Calculated properties

## InZnNb₄Hf₄ in Cmmm
hybrid DFT (HSE06) results
computed band gap Eg: 0.00 eV

## In5Sb3Te3 in Pmm2
hybrid DFT (HSE06) results
computed band gap Eg: 0.64 eV

## Cd₃GeI₈ in R-3m, biaxially strained by +1% in the (0001) plane
rVV10 results
computed band gap Eg: 1.55 eV

## Ga₂TeSe in R3m, biaxially strained by +1.5% in the (0001) plane
SCAN results
computed band gap Eg: 0.67 eV
experiment: GaTe0.5Se0.5 (alloy, monoclinic, C2/m): band gap = 1.8 eV (nanostructure, photoluminescence)

## Sn2PbSiO8 in Imm2
GW (G0W0 from r2SCAN) results
computed band gap Eg: 1.99 eV

## MgCdHg2Te4 in P-42m
hybrid DFT (HSE06) results
computed band gap Eg: 1.08 eV

## Cd₃BeSeTe₃ in Cm, in the BeZn₃SeTe₃ lattice
DFT (LDA) results
computed band gap Eg: 0.86 eV

## ScLi₂NaP₂ in P-3m1
DD-RSH-CAM results
computed band gap Eg: 1.04 eV

## Ru₃Pt in Pm-3m, in the PtCu₃ lattice
DFT (PBEsol) results
computed band gap Eg: 0.00 eV

## Pt in Fm-3m, +0.75% biaxial strain in the (111) plane
DFT (r2SCAN) results
computed band gap Eg: 0.00 eV
experiment: unstrained Pt (Fm-3m): band gap = 0 eV (a metal, no gap)

## ZnMgS₂ in Pmn2₁
RS-DDH results
computed band gap Eg: 4.34 eV

## InY₂Se in R-3m
hybrid DFT (HSE06) results
computed band gap Eg: 0.00 eV

## NaLuRuH6 in F-43m, +6.75% shear strain between [110] and [001]
hybrid DFT (HSE06) results
computed band gap Eg: 4.01 eV

## BaAuSn in P-6m2
DFT (LDA) results
computed band gap Eg: 0.00 eV

## MgCd3S4 in P3m1, +3% uniaxial strain along [0001], other dimensions held
HSEsol results
computed band gap Eg: 2.32 eV

## polar orthorhombic ZrO₂, under +2.4% shear between [001] and [010]
ωB97X results
computed band gap Eg: 10.71 eV
experiment: unstrained ZrO2 (P21/c): band gap = 5.5 eV

## Cd₂SeTe in P4/nmm
DFT (r2SCAN) results
computed band gap Eg: 0.00 eV

## ScKSe2 in R3m
optB88-vdW results
computed band gap Eg: 1.51 eV

## TaHfVC₃ in P-3m1
HISS+SOC results
computed band gap Eg: 0.00 eV

## Sn₂CaSe₃ in P-3m1
HSE03 results
computed band gap Eg: 0.52 eV

## IrN₂ in P2₁/c, biaxially strained by +2.4% in the (010) plane
DFT (PBEsol) results
computed band gap Eg: 0.25 eV

## AlSc₂N in P6₃/mmc
hybrid DFT (HSE06) results
computed band gap Eg: 0.00 eV

## Ir₃TaTi₄ in I4/mmm
OFR2 results
computed band gap Eg: 0.00 eV

## Zn₃Cd₂MgSe₆ in Pmm2
hybrid DFT (HSE06) results
computed band gap Eg: 2.10 eV

## RhHf₂ in P-3m1
MS1 results
computed band gap Eg: 0.00 eV
experiment: RhHf2 (Ti2Ni type, Fd-3m): band gap = 0 eV (a metal, no gap)

## Cu₂PbSrP₂ in P-3m1
MS2 results
computed band gap Eg: 0.00 eV

## ZnBe₃Te₄ in P-43m
DD-r2SCANH results
computed band gap Eg: 2.91 eV

## Ir₂Si in Fm-3m
TM results
computed band gap Eg: 0.00 eV

## Al₂AsBi in C222
DFT (PBEsol) results
computed band gap Eg: 0.52 eV

## Y₃Ga₂N₅ in R3m
DFT (LDA) results
computed band gap Eg: 0.91 eV

## BaPtCd in Cmcm
BEEF-vdW results
computed band gap Eg: 0.00 eV

## Ca2Au in I4/mmm, on the lattice of Ca2Rh
hybrid DFT (HSE06) results
computed band gap Eg: 0.00 eV